Calculated properties

Task: estimate the DFT (r2SCAN) result for TaCl3 (C2/m).
Answer: site-resolved spin magnetic moment of Ta 0.00 μB

Experiment gives W (Im-3m) a longitudinal speed of sound of 5.2496 km/s, a transverse speed of sound of 2.879 km/s (bcc, polycrystal) and a Debye temperature of 383 K (A2).
Task: estimate the DFT (LDA) result for W.
Answer: vL 5.28 km/s, transverse sound velocity 2.85 km/s and TD 380 K

In experiments on Al2O3 (R-3c), the volume is 8.47 Å³/atom (diffraction).
Q: What does r2SCAN, at 300 K with vibrations give for α-Al2O3 (R-3c)?
A: The atomic volume is 8.6 Å³/atom.

Q: What does BEEF-vdW give for phenakite-type BeLi2F4?
A: The calculated minimum vertical gap between the valence and conduction bands is 7.59 eV.

Task: estimate the r2SCAN+rVV10 result for C15 Rh2La.
Answer: net spin moment 0.00 μB per atom

Measurements on TaLiO3 (R3c) find a formation enthalpy of -1416 kJ/mol (rhombohedral, powder, 298 K, oxide melt solution calorimetry with thermochemical cycle).
Q: What does HSE06, corrected for spin-orbit coupling give for LiNbO3-type TaLiO3?
A: The E_f is -2.80 eV per atom.

Experimentally, InCuTe2 (I-42d) has a longitudinal speed of sound of 3.52 km/s (at room temperature, by ultrasonic pulse-echo, on a polycrystal), a transverse speed of sound of 1.85 km/s (at room temperature, by ultrasonic pulse-echo, on a polycrystal) and a Debye temperature of 195 K (chalcopyrite, calorimetric, 0 K value, low-temperature specific heat).
Task: estimate the r2SCAN+D4 result for chalcopyrite InCuTe2.
Answer: vL 3.65 km/s, transverse sound velocity 1.91 km/s and TD 203 K

Experimentally, Fe2NiO4 (Fd-3m) has an ordered moment of 4.73 μB (for Fe, octahedral site, neutron diffraction).
Task: estimate the r2SCAN with its own U and V result for inverse spinel Fe2NiO4 (Imma) (on the r2SCAN+U structure).
Answer: site-resolved spin magnetic moment of Fe 4.02 μB

Experiment gives AlNi3 (Pm-3m) a Debye temperature of 438 K (from elastic constants, Leibfried method).
Task: estimate the DFT (PBEsol) result for L12 AlNi3.
Answer: vL 6.57 km/s, transverse sound velocity 3.54 km/s and TD 521 K

Q: What does vdW-DF2 give for kagome Sn2Fe3?
A: The E_f is 0.17 eV per atom.

Q: What does rVV10 give for half-Heusler BiPdGd?
A: The site-resolved spin magnetic moment of Gd is 6.95 μB.

Experimentally, Sn (diamond cubic (alpha-Sn), Fd-3m) has a highest zone-centre phonon of 198 cm⁻¹ (film, 300 K, Raman spectroscopy).
Task: estimate the DFT (PBEsol) result for gray tin (Sn) (remark: without LO-TO splitting).
Answer: ω_max(Γ) 180 1/cm

Task: estimate the SCAN result for NaCl-type YbP (remark: in its own antiferromagnetic order).
Answer: net spin moment 0.00 μB per atom

Experiment gives BiSI (Pnma) a volume of 29.62 Å³/atom (diffraction).
Task: estimate the BEEF-vdW result for demicheleite-(I) (BiSI).
Answer: atomic volume 35.6 Å³/atom

Experiment gives Rb4Ge(P2Se6)2 (Pca21) a = 14.188, b = 7.357, c = 24.291 Å (293 K, diffraction, on the paper's own axes).
Q: What does HSEsol give for Rb4Ge(P2Se6)2 (Pca21)?
A: The a-axis lattice constant is 14.439 Å, the lattice constant b is 7.334 Å and the lattice constant c is 24.261 Å.

Experiment gives Na2S (Fm-3m) a formation enthalpy of -372 kJ/mol, or -1.29 eV/atom (cubic, 298 K).
Q: What does DFT (PBEsol) give for antifluorite Na2S (Fm-3m)?
A: The E_f is -1.07 eV per atom.